DFT results

[DFT-r2SCAN] NiCo2Ge2 [P4/mbm]: volume per atom = 11.9 Å3/atom
[r2SCAN+D3(BJ)] AlGaAs₂ [No. 186]: volume per atom = 21.8 Å3/atom
[DFT-r2SCAN] AgCa₂LiCl₆ [No. 146]: volume per atom = 24.5 Å3/atom
[DFT-PBEsol] rhombohedral Bi [No. 166], -1.5% uniaxial strain parallel to [112̄0]: volume per atom = 34.3 Å3/atom; vs measured: unstrained Bi (R-3m): volume 34.99 Å³/atom (4 K, diffraction)